* D019 Fe3Sn in P6_3/mmc: DFT-HSE06 volume 14.8 Å³ per atom [experiment: volume 13.98 Å³/atom (diffraction)]
* SrSnF6 in P312, +1.8% shear deformation between [11-20] and [1-100]: DFT-PBEsol (remark: without LO-TO splitting) top zone-centre optical mode 570 cm⁻¹
* KNaSn2Bi2 in P4mm: DFT-HSE06 volume 37.6 Å³ per atom
* HfPtAl in P63/mmc: DFT-PBEsol average DOS within approximately ±0.2 eV of the Fermi level 0.591 states/eV per atom, G_VRH 59.47 GPa, Hill-averaged Young's modulus 159.6 GPa, single-crystal elastic constant C11 304.5 GPa, single-crystal elastic constant C12 132.6 GPa, single-crystal elastic constant C13 125.8 GPa
* PrPt5 in P6/mmm: DFT-PBEsol average DOS within approximately ±0.2 eV of the Fermi level 2.017 states/eV per atom, DOS spin polarization near EF 69.41 %, maximum local spin moment 1.854 μB
* K2CaCd2Te4 in C2/m: DFT-r2SCAN (remark: without LO-TO splitting) top zone-centre optical mode 197 cm⁻¹
* V4C2SSe in P-6m2: vdW-DF2 formation energy from the elements -0.60 eV/atom
* Na2Ga2OSe3 in C2: DFT-HSE06 ρ_calc 4.030 g/cm^3, average nearest-neighbor distance ⟨dNN⟩ 2.202 angstrom, cell parameter a 10.57 angstrom, b lattice parameter 6.370 angstrom, lattice constant c 6.125 angstrom, cell angle beta (conventional cell) 118.9 °
* Sm2Rh6BC in Fm-3m: HISS theoretical E_gap 0.00 eV
* Nb4MoAl in P4/mmm: HISS (remark: without LO-TO splitting) top zone-centre optical mode 332 cm⁻¹
* ZrTi3Se8 in Cm: DFT-PBEsol (remark: doubtful: the cell and its end members may not have kept one structure) enthalpy of mixing ΔH_mix from the P21/m end members ZrSe2 and TiSe2 4.639 meV per atom
* ScIn2AlN4 in Amm2, under 15 GPa: r²SCANh theoretical E_gap 2.65 eV
* Eu2Fe4AsP3 in Amm2: DFT-PBEsol lowest zone-center optical phonon frequency (negative if imaginary) 106.7 cm⁻¹
* NaSr2LaSe4 in P2/m, -1.5% (001) biaxial strain, out-of-plane dimension fixed: DFT-PBEsol lowest zone-center optical phonon frequency (negative if imaginary) 61.03 cm⁻¹, orientationally averaged electronic relative permittivity εr,∞ 5.982, directionally averaged long-wavelength refractive index 2.446
* In3Ga2P4Sb in R3m: DFT-r2SCAN (remark: without LO-TO splitting) top zone-centre optical mode 359 cm⁻¹
* Cd6S5Te in P3m1: DFT-PBEsol theoretical E_gap 0.00 eV
* MgZnPbSnS4 in P2/m: DFT-r2SCAN average distance between Mg and its 6 nearest neighbours 2.654 angstrom, average distance between Zn and its 6 nearest neighbours 2.602 angstrom
* Ga3AlAsP3 in Pmm2: PBE0 theoretical E_gap 2.72 eV
* K3BO3 in P6_3/m: DFT-PBEsol G_VRH 8.01 GPa, Hill-averaged Young's modulus 21.26 GPa, single-crystal elastic constant C11 32.46 GPa, single-crystal elastic constant C12 19.24 GPa, single-crystal elastic constant C13 11.13 GPa
* Sr6SiGeO2 in Imm2, under 1 GPa: DFT-r2SCAN cell parameter a 7.067 angstrom, b lattice parameter 10.02 angstrom, lattice constant c 7.111 angstrom, ρ_calc 4.344 g/cm^3, average nearest-neighbor distance ⟨dNN⟩ 2.655 angstrom, shortest Ge–X distance (X in the first shell) 3.154 angstrom
* PdSe2F in C222_1, [100] axis strained by +3%, remaining dimensions unchanged: DFT-PBEsol (remark: without LO-TO splitting) top zone-centre optical mode 307 cm⁻¹
* Ni2Si3 in P6_3/mmc: PET-OMAD-S (machine-learned potential) (remark: without LO-TO splitting) top zone-centre optical mode 387 cm⁻¹
* Na2TiCrS4 in P2/m: WC magnetization M 0.49 Bohr magnetons per atom
* beta-gallium monoselenide: rVV10 (remark: doubtful) κL,c(300 K) 1.709 W/mK [experiment: GaSe (P-6m2): thermal conductivity 2 W/(m K) (single crystal, along c, 300 K, read from curves of Guseinov & Rasulov 1966)]